{"compound": "cubic Pt", "space_group": "Fm-3m, No. 225", "system": "biaxially strained by +2.25% in the (111) plane", "measured": "unstrained Pt (Fm-3m): resistivity 10.5 μΩ cm (polycrystal, 293 K, handbook value), resistivity 11 μΩ cm (bulk), electron–phonon coupling constant 0.6 (empirical, from tunnelling, Tc and specific heat)", "method": "r²SCAN", "ab-plane electron-phonon resistivity at 300 K [μΩ cm]": 12.16, "c-axis electron-phonon resistivity at 300 K [μΩ cm]": 10.09, "λe-ph": 0.840, "mean free path le of conduction electrons at 300 K [nm]": 4.781}
{"compound": "trigonal La3O2S", "space_group": "P-3m1, No. 164", "system": "with the lattice vectors of La3N2S", "method": "r²SCAN", "ab-plane electron-phonon resistivity at 300 K [μΩ cm]": 68.39, "c-axis electron-phonon resistivity at 300 K [μΩ cm]": 38.99, "λe-ph": 0.695, "mean free path le of conduction electrons at 300 K [nm]": 3.855}
{"compound": "PtCoO2", "space_group": "R-3m", "measured": "resistivity 1.8 μΩ cm (delafossite 3R, single crystal, in the basal plane, 295 K, electrical transport), resistivity 2.1 μΩ cm (delafossite, single crystal, in the basal plane, 295 K, four-probe a.c. transport)", "method": "r²SCAN", "ab-plane electron-phonon resistivity at 300 K [μΩ cm]": 2.358, "c-axis electron-phonon resistivity at 300 K [μΩ cm]": 5066, "λe-ph": 0.067, "mean free path le of conduction electrons at 300 K [nm]": 64.63}
{"compound": "tetragonal CoPtSi", "space_group": "P4/nmm, No. 129", "method": "r²SCAN", "ab-plane electron-phonon resistivity at 300 K [μΩ cm]": 27.73, "c-axis electron-phonon resistivity at 300 K [μΩ cm]": 19.86, "λe-ph": 0.303, "mean free path le of conduction electrons at 300 K [nm]": 5.152}
{"compound": "La2PdCuGe2", "space_group": "P-6m2", "system": "on the lattice of La2NiCuGe2", "method": "GGA-PBEsol", "ab-plane electron-phonon resistivity at 300 K [μΩ cm]": 32.97, "c-axis electron-phonon resistivity at 300 K [μΩ cm]": 496.8, "λe-ph": 0.360, "mean free path le of conduction electrons at 300 K [nm]": 5.985}
{"compound": "hexagonal Zr3N", "space_group": "P6322, No. 182", "method": "GGA-PBEsol", "ab-plane electron-phonon resistivity at 300 K [μΩ cm]": 57.63, "c-axis electron-phonon resistivity at 300 K [μΩ cm]": 42.93, "λe-ph": 0.274, "mean free path le of conduction electrons at 300 K [nm]": 6.032}
{"compound": "Zr2Ta2Cu", "space_group": "I4/mmm", "method": "r²SCAN", "ab-plane electron-phonon resistivity at 300 K [μΩ cm]": 34.68, "c-axis electron-phonon resistivity at 300 K [μΩ cm]": 62.96, "λe-ph": 0.769, "mean free path le of conduction electrons at 300 K [nm]": 2.671}
{"compound": "hexagonal Ni6NbSi", "space_group": "P-6m2, No. 187", "system": "with the lattice vectors of NbNi6Ga", "method": "r²SCAN", "ab-plane electron-phonon resistivity at 300 K [μΩ cm]": 38.60, "c-axis electron-phonon resistivity at 300 K [μΩ cm]": 10.93, "λe-ph": 0.142, "mean free path le of conduction electrons at 300 K [nm]": 10.09}